{"compound": "rock salt potassium iodide", "method": "vdW-DF-cx", "remark": "without LO-TO splitting", "highest-frequency Γ mode without LO–TO splitting [cm^-1]": 101, "expt.": "KI (Fm-3m): highest zone-centre phonon = 101 cm⁻¹ (film, far-infrared transmission)"}
{"compound": "rutile magnesium fluoride", "method": "rVV10", "C33 [GPa]": 197, "C44 [GPa]": 52.1, "C66 [GPa]": 94.0, "expt.": "C33 = 204.9 GPa (single crystal, 300 K), C44 = 56.5 GPa (single crystal), C66 = 96 GPa (single crystal)"}
{"compound": "monoclinic Ba₆SbB₃S₁₂", "space_group": "P2₁/c, #14", "method": "GGA-PBE", "formation energy per atom [eV/atom]": -1.4}
{"compound": "hexagonal Y₅Sn₃", "space_group": "P6₃/mcm, #193", "method": "PBE+D3", "total magnetic moment per atom [μB/atom]": 0.0}
{"compound": "spinel mercury chromium sulfide", "method": "r2SCAN+rVV10", "remark": "the highest polar mode's", "long-wavelength transverse optical (TO) phonon frequency [cm^-1]": 365}
{"compound": "A15 V3Ga", "space_group": "Pm-3n", "method": "r2SCAN+rVV10", "spin moment per V atom [μB]": 1.14}
{"compound": "cubic Bi₁₂GeO₂₀", "space_group": "I23, #197", "method": "vdW-DF3-opt2", "bulk modulus [GPa]": 61, "expt.": "bulk modulus = 63.3 GPa"}
{"compound": "C15 ZrFe2", "space_group": "Fd-3m", "method": "HSE06+D3", "total magnetic moment per atom [μB/atom]": 1.3, "expt.": "saturation moment per atom = 1.07 μB (C15, 4.2 K)"}